Calculated properties

At the r²SCAN+U level, trirutile cobalt(II) antimonate shows a formation energy of -1.64 eV per atom.
According to r²SCAN+D4, lithium trivanadate (P21/m) has a highest phonon at Γ with LO-TO splitting of 1069 cm⁻¹.
According to DFT (PBE), MnGa4 (Im-3m) has a formation energy of -0.17 eV per atom.
At the r²SCAN+D3 level, zinc telluride shows a highest phonon at Γ with LO-TO splitting of 208 cm⁻¹ and a LO phonon at Γ of 208 cm⁻¹. As measured, ZnTe (F-43m) has a zone-centre LO phonon of 25.5 meV (300 K).
According to r²SCANh, trieuropium tetrasulfide (I-43d) has a theoretical band gap of 0.00 eV. Experiment gives it an optical gap of 1.7 eV (Th3P4 type, optical absorption edge).
At the MS2 level, rocksalt silver monochloride (Fm-3m) shows an elastic constant C33 of 67.3 GPa, an elastic constant C44 of 4.5 GPa and an elastic constant C66 of 4.5 GPa. In the lab, it shows a C44 of 6.24 GPa (single crystal).
According to BEEF-vdW, Ba2GdInTe5 (Cmc21) (remark: in its own antiferromagnetic order) has a net magnetic moment of 0.00 μB per atom.
According to PBE+U, CdCl2-type nickelous chloride (R-3m) has a volume of 24.5 Å³ per atom. As measured, NiCl2 (R-3m) has a volume of 20.31 Å³/atom (diffraction).
At the optB88-vdW level, α-zirconium shows a longitudinal speed of sound of 4.60 km/s, a transverse speed of sound of 2.20 km/s and a Debye temperature of 257 K. In experiments on it, the longitudinal speed of sound is 4650 m/s, or 4.65 km/s (hexagonal, 298 K), the transverse speed of sound is 2.357 km/s (hcp, polycrystal, 97.6% purity, textured) and the Debye temperature is 291 K (calorimetric, low-temperature limit).
According to HSE06+D3, tetrachlorotitanium (P21/c) has a formation energy of -1.74 eV per atom.
At the HSE06 with spin-orbit coupling level, Sr2SnSe5 (P21212) (on the r2SCAN+rVV10 structure) shows a theoretical least direct gap of 1.78 eV.
According to PBE0, lithium copper vanadate (Imma) has a spin moment of Cu of 0.76 μB. Experimentally, it has an ordered moment of 0.31 μB (for Cu, by neutron diffraction, on a single crystal).
According to optB88-vdW, Ti2AlC MAX phase (P63/mmc) has a net magnetic moment of 0.00 μB per atom.
According to vdW-DF3-opt2, KInS2 (C2/c) has a lattice constant a of 11.003 Å, a lattice constant b of 11.003 Å, a lattice constant c of 14.964 Å and a cell angle β of 100.74 degrees.
At the optB86b-vdW level, W5B21 (P63/m) shows a lattice constant a of 8.990 Å and a lattice constant c of 6.359 Å.
At the HSEsol level, thallium bismuth disulfide (R-3m) shows a theoretical band gap of 0.70 eV. Experimentally, it has a band gap of 0.4 eV.
According to BEEF-vdW, tetragonal zircon BiVO4 (I41/amd) has a lattice constant a of 7.426 Å and a lattice constant c of 6.517 Å. In the lab, it shows a = 7.3, c = 6.457 Å (powder).
At the TASK level, beta-strontium carbodiimide (on the r2SCAN structure) shows a theoretical band gap of 5.83 eV.
According to r²SCAN+D3, calcite-type gallium orthoborate has a lattice constant a of 4.567 Å and a lattice constant c of 14.148 Å. Experimentally, GaBO3 (R-3c) has a = 4.571, c = 14.192 Å (single crystal, 293 K, single-crystal X-ray diffraction).
According to PBE+D3, CaF2 (Fm-3m) has an elastic constant C33 of 160 GPa, an elastic constant C44 of 30.7 GPa and an elastic constant C66 of 30.7 GPa. Experimentally, it has a C44 of 33.9 GPa (293 K) and a C66 of 33.8 GPa (fluorite, single crystal).
At the r²SCAN0 level, Na3AlF6 (P21/c) shows a lattice constant a of 5.320 Å, a lattice constant b of 5.549 Å, a lattice constant c of 9.301 Å and a cell angle β of 124.57 degrees. Experimentally, it has a = 5.414 Å (monoclinic alpha phase, 295 K, P21/n setting, diffraction, on the paper's own axes).
At the PBE0 level, cubic cesium sodium iron chloride shows a highest phonon at Γ with LO-TO splitting of 293 cm⁻¹.
According to MS2, wurtzite cadmium(II) selenide has a lattice constant a of 4.322 Å and a lattice constant c of 7.049 Å. In the lab, it shows a = 4.299, c = 7.01 Å (hexagonal).
At the DFT (r2SCAN) level, AlB2-type lutetium diboride shows a cohesive energy of 6.34 eV per atom.